formula & space group & case & functional & remark & result & experiment \\
\hline
Hf3Sn2SSe9 & P3m1 & - & r2SCAN+rVV10 & - & calculated smallest direct gap 1.326 eV & - \\
F6 Hg1 Sn1 & R-3 & - & hybrid DFT (HSE06) & - & calculated smallest direct gap 4.401 eV & - \\
Al3 N2 P1 & I-4m2 & - & DFT (LDA) & doubtful: the gap is so narrow that the bands may be crossed or inverted & calculated smallest direct gap 0.639 eV & - \\
Hf3 N4 & C2/m & under biaxial strain of -2.25% in the (001) plane, other dimensions fixed & HSE12s & - & calculated smallest direct gap 1.832 eV & unstrained Hf3 N4 (I-43d): band gap = 2.05 eV (soft X-ray absorption and emission spectroscopy) \\
Hg2SnTe2Se2 & P2 & at 6 GPa & DFT (LDA) & doubtful: the gap is so narrow that the bands may be crossed or inverted & calculated smallest direct gap 0.155 eV & - \\
Bi1 Br2 I4 Na2 Tl1 & P1 & - & r2SCAN+SOC & - & calculated smallest direct gap 1.635 eV & - \\
F3 Li1 & R-3m & - & hybrid DFT (HSE06) & - & calculated smallest direct gap 4.969 eV & - \\
Ca3 O8 Ta2 & C2/m & lattice parameters set to Ca3V2O8 values & hybrid DFT (HSE06) & - & calculated smallest direct gap 5.920 eV & - \\
CdZnS2 & P-4m2 & - & rVV10+U & - & calculated smallest direct gap 1.263 eV & - \\
O4 V1 Y1 & P4/nbm & - & RS-DDH & - & calculated smallest direct gap 3.996 eV & O4 V1 Y1 (I41/amd): band gap = 3.5 eV (host of activated phosphor) \\
Hg2Zn4TeSSe4 & C2 & - & r2SCAN+SOC & - & calculated smallest direct gap 0.675 eV & - \\
B1 Be2 F2 Fr1 O3 & R32 & - & BEEF-vdW & - & calculated smallest direct gap 5.503 eV & - \\
2H-WTe2 & - & - & evGW@r2SCAN & - & calculated smallest direct gap 1.423 eV & - \\
YIn2ScN4 & Pm & on the lattice of YIn2GaN4 & DFT (LDA) & - & calculated smallest direct gap 1.292 eV & - \\
InAlN2 & R-3m & -0.8% biaxial strain in the (11-20) plane & hybrid DFT (HSE06) & - & calculated smallest direct gap 3.639 eV & Al0.5In0.5N (alloy, wurtzite, P63mc): optical gap = 2.56 eV (film, sputtered on sapphire, degenerate n-type 10^20-10^21 cm-3, Burstein-Moss shifted) \\
Ge3N2O3 & Cmcm & - & hybrid DFT (HSE06) & - & calculated smallest direct gap 3.412 eV; shear modulus (Hill average) 81.38 GPa; Young's modulus (Hill average) 212.1 GPa; Poisson's ratio (Hill average) 0.303; longitudinal speed of sound in a polycrystal 7.075 km/s; transverse speed of sound in a polycrystal 3.760 km/s & - \\